Task: estimate the PET-MAD-S 1.6+D3(BJ) (machine-learned potential) result for trigonal ordered W0.5Mo0.5S1.25Se0.75 in #156 ((0001) biaxial strain, ε = +2.4%) (remark: without LO-TO splitting).
Answer: highest zone-center phonon frequency 419 cm⁻¹

Task: estimate the revPBE+D3 result for trigonal ordered HgS0.5Te0.5 in #156 (remark: without LO-TO splitting).
Answer: highest zone-center phonon frequency 240 cm⁻¹

In experiments on Cd0.5Zn0.5S0.5Se0.5 (wurtzite, P63mc), the band gap is 2.45 eV (film, 300 K, optical transmission).
Q: What does HSE06@PBE give for trigonal ordered Cd0.5Zn0.5S0.5Se0.5 in #156 (under uniaxial strain of -1.6% in the [0001] direction)?
A: The computed smallest direct gap is 1.628 eV.

Q: What does PBE give for trigonal Al3SbAs2 in #156?
A: The hole mass (harmonic mean over directions) is 0.219 m_e, the shear modulus (Hill average) is 35.18 GPa, the Young's modulus (Hill average) is 88.23 GPa, the elastic constant C11 is 112.0 GPa and the elastic constant C12 is 35.76 GPa.

Task: estimate the PBEsol result for orthorhombic Pt-Pd compound Pt3Pd5 in #35 ((001) biaxial strain, ε = +2%).
Answer: lattice constant a 5.604 Å, lattice constant b 7.926 Å, lattice constant c 5.396 Å, density 15.48 g/cm³, mean distance to the nearest neighbour 2.690 Å and shortest distance from Pd to its first shell of neighbours 2.685 Å

Task: estimate the LDA result for monoclinic manganese molybdenum germanide MnMoGe2 in #4.
Answer: net magnetic moment 0.56 μB per atom

Q: What does optB88-vdW give for hexagonal rhenium boride ReB2 in #194 (under 8 GPa pressure)?
A: The density of states within about 0.4 eV of the Fermi level is 0.355 states/eV per atom.

Q: What does PBEsol give for tetragonal ordered Hf0.25Zr0.75O2 in #121 (under uniaxial strain of +2% in the [110] direction)?
A: The volume is 11.1 Å³ per atom.

Task: estimate the PBE result for tetragonal Ru-Rh-Al compound RuRhAl2 in #123 (under uniaxial strain of -1% in the [110] direction).
Answer: mean transverse strain 0.264 %

Measurements on NiCl2 (R-3m) find a volume of 20.31 Å³/atom (diffraction).
Task: estimate the LDA result for tetragonal nickel chloride NiCl2 in #102.
Answer: volume 16.7 Å³ per atom

Q: What does PBEsol give for SiGe5N8 in Pm (+1.5% biaxial strain in the (001) plane, other dimensions held)?
A: The energy relative to the unstrained cell is 7.366 meV/atom and the mean in-plane stress, positive in tension is 6.595 GPa.

Q: What does PBE give for hexagonal HfSiC2 in #186 ((0001) biaxial strain, ε = +1.5%)?
A: The volume is 13.5 Å³ per atom.

Task: estimate the HSE06@PBE result for a 2D sheet of WSSe (under an in-plane biaxial strain of -1.6%).
Answer: computed band gap 2.29 eV

Task: estimate the PBE result for monoclinic ordered YSc1.5In0.5N3 in #12.
Answer: mean distance from the In site to its 6 nearest neighbours 2.392 Å

Q: What does GFN1-xTB (tight binding) give for trigonal Ge2Si in #156?
A: The computed smallest direct gap is 0.944 eV.

Task: estimate the LDA result for NbP in Fm-3m.
Answer: volume 15.6 Å³ per atom

Q: What does HSE06 give for cubic barium osmium indium oxide Ba2OsInO6 in #225 (remark: not the ground state)?
A: The largest spin moment on one atom is 2.153 μB.

Task: estimate the LDA result for cubic copper nickel aluminum selenide CuNi4AlSe8 in #216.
Answer: density of states within about 0.4 eV of the Fermi level 0.629 states/eV per atom

Q: What does vdW-DF-cx give for orthorhombic Co-Cu-Al compound CoCu2Al in #65?
A: The density of states within about 0.2 eV of the Fermi level is 0.676 states/eV per atom, the mean Fermi velocity is 2.961 10⁵ m/s, the spin polarisation near the Fermi level is -47.30 % and the largest spin moment on one atom is 1.369 μB.

Task: estimate the PBEsol result for monoclinic lithium gallium scandium oxide Li2GaScO4 in #12 (remark: doubtful).
Answer: hole mass (harmonic mean over directions) 1.729 m_e

When unstrained V5B2Si (I4/mcm) is measured, the volume is 11.38 Å³/atom (diffraction).
Q: What does MACE-MPA-0 (machine-learned potential) give for T2-V5B2Si (under uniaxial strain of +1% in the [110] direction)?
A: The volume is 11.4 Å³ per atom.

Task: estimate the PBE result for orthorhombic titanium cobalt nickel silicide Ti3Co2NiSi3 in #38 ((001) biaxial strain, ε = +1.5%).
Answer: density of states within about 0.2 eV of the Fermi level 0.768 states/eV per atom, energy relative to the unstrained cell 5.952 meV/atom and mean in-plane stress, positive in tension 4.881 GPa

Task: estimate the rSCAN result for monoclinic ordered Hf0.5Ti0.5Se2 in #14 (under 6 GPa pressure).
Answer: density of states within about 0.4 eV of the Fermi level 0.173 states/eV per atom

Measurements on ZnCr2O4 (Fd-3m) find a volume of 10.32 Å³/atom (298 K, diffraction).
Task: estimate the PBE result for tetragonal zinc chromium oxide ZnCr2O4 in #141.
Answer: volume 10.5 Å³ per atom

Task: estimate the r2SCAN result for hexagonal ordered MnS0.5Se0.5 in #187 (under 4 GPa pressure) (remark: doubtful: it relaxed to a cell whose proportions differ from the given one's by over 8%).
Answer: density of states within about 0.2 eV of the Fermi level 0.164 states/eV per atom, mean Fermi velocity 2.954 10⁵ m/s, spin polarisation near the Fermi level 5.48 % and largest spin moment on one atom 4.418 μB

Q: What does PBE give for orthorhombic hafnium silicide HfSi in #62 (constrained to the TiSi lattice) (remark: without LO-TO splitting)?
A: The highest zone-center phonon frequency is 497 cm⁻¹.

Q: What does r2SCAN give for orthorhombic ordered W0.5Mo0.5 in #67 ((001) biaxial strain, ε = -0.8%)?
A: The volume is 15.6 Å³ per atom.

Task: estimate the optB86b-vdW result for hexagonal titanium rhenium sulfide Ti3ReS8 in #187 (constrained to the Mo3ReS8 lattice).
Answer: computed band gap 0.00 eV

Task: estimate the PBEsol result for tetragonal lithium lanthanum tungsten selenide LiLaW2Se8 in #82.
Answer: mean electron effective mass 0.78 electron masses

Task: estimate the PBE result for monoclinic NbTiSiGe in #6.
Answer: formation energy -0.53 eV per atom

Q: What does LDA give for hexagonal magnesium cobalt phosphide Mg5Co9P7 in #174 (+2% strain along [0001], no Poisson relaxation)?
A: The density of states within about 0.4 eV of the Fermi level is 0.648 states/eV per atom.

Q: What does LDA give for hexagonal Zn2PF in #187?
A: The formation energy is -0.91 eV per atom.